DFT results

Sn3Pt2Sr3 (P-62m) by r2SCAN → volume 30 Å³ per atom
CONCl (P21) by r2SCAN+D4 → volume 18 Å³ per atom
Li4SiO4 (P42/nmc) by HSE06 → volume 10 Å³ per atom
Yb2LiF5 (I41/a) by r2SCAN → volume 12 Å³ per atom
Hg5K2 (P4/mbm) by r2SCAN → volume 35 Å³ per atom
Al3Zr2 (Fdd2) by r2SCAN → volume 19 Å³ per atom
CrIBr2 (P-1) by r2SCAN+rVV10 → volume 29 Å³ per atom
WFePb2O6 (P21/c) by r2SCAN+rVV10 → volume 13 Å³ per atom
RuFeLaSi2 (I-4m2) by r2SCAN → volume 17 Å³ per atom
Ba2FeSbO6 (P3m1) by r2SCAN → volume 14 Å³ per atom
GaFe2Ge (I4/mmm) by r2SCAN → volume 14 Å³ per atom
Co3HfB2 (R-3m) by r2SCAN → volume 10 Å³ per atom [expt.: Co3HfB2 (P6/mmm): volume = 10.27 Å³/atom (diffraction)]